DFT results

| Formula | Space group | System | experiment | Theory | Remark | Result |
|---|---|---|---|---|---|---|
| MgSc3S | Cmmm, No. 65 | - | - | r2SCAN | - | density 2.763 g/cm3; avg. NN distance rNN 2.635 Å; cell length a 6.826 Å; b 13.78 Å; c-axis lattice parameter 4.886 Å; average distance from the S site to its 6 nearest neighbors 2.452 Å |
| L10 VRh | - | - | a = 2.749, c = 3.595 Å (diffraction) | PBEsol | - | density 9.691 g/cm3; avg. NN distance rNN 2.630 Å; cell length a 2.698 Å; c-axis lattice parameter 3.621 Å; average distance from the Rh site to its 12 nearest neighbors 2.653 Å |
| boron monoselenide | P63/mmc, No. 194 | - | - | r²SCAN+rVV10 | - | density 5.601 g/cm3; avg. NN distance rNN 2.373 Å; cell length a 3.269 Å; c-axis lattice parameter 5.752 Å; minimum pair distance r_min around B sites 2.373 Å |
| ZrIrPb | P-62m | - | - | r2SCAN | - | density 13.52 g/cm3; avg. NN distance rNN 2.816 Å; cell length a 7.462 Å; c-axis lattice parameter 3.751 Å; average distance from the Pb site to its 4 nearest neighbors 2.753 Å |
| C14H16Sb2S6 | P-1 | at 4 GPa | - | r²SCAN+D3(BJ) | - | density 2.633 g/cm3; avg. NN distance rNN 1.314 Å; mean distance between the Sb site and its first-shell neighbors 1.700 Å |
| RuGe | P6/mmm, No. 191 | - | - | r2SCAN | - | density 8.714 g/cm3; avg. NN distance rNN 2.546 Å; cell length a 5.382 Å; c-axis lattice parameter 3.959 Å; average distance from the Ru site to its 10 nearest neighbors 2.621 Å |
| Cd2PbSiAs4 | I-42m | - | - | r2SCAN | - | density 5.856 g/cm3; avg. NN distance rNN 2.488 Å; cell length a 5.950 Å; c-axis lattice parameter 12.17 Å; average distance from the Pb site to its 4 nearest neighbors 2.779 Å |
| Cr3Co | Pm-3n | -1.6% uniaxial strain along [001] | - | PBEsol | - | density 8.265 g/cm3; avg. NN distance rNN 2.266 Å; distance from cobalt to the closest atom in its first coordination shell 2.450 Å; longest Co bond length in the first coordination shell 2.485 Å; mean ε_trans 0.389 % |
| Nb5Mo3 | P4/mmm | - | - | r2SCAN | - | density 9.182 g/cm3; avg. NN distance rNN 2.773 Å; cell length a 3.232 Å; c-axis lattice parameter 13.03 Å; average distance from the Nb site to its 10 nearest neighbors 2.897 Å |
| HfV2C2 | C2/m, No. 12 | C2/m atomic arrangement | - | r2SCAN | - | density 8.533 g/cm3; avg. NN distance rNN 2.039 Å; cell length a 5.275 Å; b 9.032 Å; c-axis lattice parameter 5.339 Å; cell angle beta (conventional cell) 111.3 deg |
| Fe3Te4 | C2/m, No. 12 | - | - | PBEsol | not the ground state | density 8.336 g/cm3; avg. NN distance rNN 2.536 Å; cell length a 12.24 Å; b 3.936 Å; c-axis lattice parameter 6.670 Å; cell angle beta (conventional cell) 122.8 deg |
| VAu | P4/mmm | +1.5% uniaxial strain along [001] | - | r2SCAN | - | density 13.52 g/cm3; longest Au bond length in the first coordination shell 2.827 Å; mean ε_trans -0.689 % |